Relaxed structures from a DFT study of interstitial N in AlF3 (R-3c)

They can include metastable forms and reference structures, such as a clean host or a free molecule. Learned potentials proposed many of the starting structures, and made any amorphous part.

A periodic cell (Al16F48N, charge +1, atomic moments summing to 1.5 μB), relaxed in r2SCAN with forces of up to 0.40 eV/Å left:
65
Lattice="-4.884 -8.4593 0 -9.768 0 0 -4.884 -2.8198 -8.323" pbc="T T T"
F -11.16 -8.175 -7.355
F -11.607 -5.758 -7.354
F -13.533 -3.949 -7.357
F -14.211 -9.871 -7.284
F -9.279 -9.882 -7.256
F -16.044 -8.115 -7.292
F -13.59 -7.375 -7.257
F -8.714 -7.395 -7.263
F -6.883 -5.642 -7.295
F -8.72 -3.875 -7.295
F -11.172 -3.186 -7.24
F -6.224 -3.194 -7.238
Al -12.103 -4.441 -6.394
Al -14.629 -8.459 -6.251
Al -9.758 -8.429 -6.261
Al -7.311 -4.245 -6.246
F -13.204 -5.306 -5.263
F -15.702 -9.553 -5.221
F -10.808 -9.434 -5.223
F -13.246 -8.819 -5.179
F -15.067 -7.087 -5.167
F -10.185 -7.015 -5.233
F -8.369 -5.285 -5.234
F -5.925 -4.668 -5.182
F -10.824 -4.547 -5.175
N -12.952 -2.821 -5.204
F -7.687 -2.822 -5.2
F -4.459 -2.824 -5.2
F -8.324 -8.795 -5.133
Al -12.194 -9.857 -4.157
Al -9.746 -5.641 -4.152
Al -14.644 -5.671 -4.141
Al -7.219 -9.66 -4.008
F -8.701 -6.724 -3.152
F -11.17 -2.455 -3.164
F -6.227 -2.45 -3.159
F -11.768 -8.459 -3.11
F -13.602 -6.702 -3.133
F -11.157 -5.985 -3.105
F -6.283 -5.925 -3.055
F -9.326 -4.23 -3.122
F -4.395 -4.221 -3.147
F -8.717 -1.767 -3.106
F -3.769 -1.693 -3.052
F -6.722 -8.343 -3.047
Al -12.181 -7.05 -2.076
Al -9.735 -2.822 -2.075
Al -4.856 -2.828 -2.064
Al -7.306 -6.992 -2.034
F -13.216 -8.111 -1.058
F -8.313 -8.127 -1.063
F -10.767 -3.88 -1.066
F -5.89 -3.948 -1.115
F -10.182 -1.392 -1.063
F -10.763 -7.405 -1.022
F -5.898 -7.333 -0.957
F -12.606 -5.642 -1.038
F -7.842 -5.64 -1.04
F -8.313 -3.156 -1.018
F -3.443 -3.171 -1.03
F -5.297 -1.432 -1.016
Al -14.625 -8.454 -0.016
Al -9.736 -8.46 -0.006
Al -7.305 -4.288 -0.046
Al -12.181 -4.232 -0.004
